| crystal | space group | measured | functional | cell volume per atom [Å3/atom] |
|---|---|---|---|---|
| Ni2PdBe2 | I4/mmm | - | r²SCAN | 10.0 |
| LiNi<sub>2</sub>Al<sub>4</sub> | No. 166 | - | r²SCAN | 13.5 |
| H<sub>2</sub>B<sub>2</sub>P<sub>2</sub>O<sub>7</sub> | No. 5 | - | r²SCAN | 11.1 |
| Pb3V2O8 | P21/c | Pb3V2O8 (R-3m): volume = 16.27 Å³/atom (diffraction) | r2SCAN+rVV10 | 15.1 |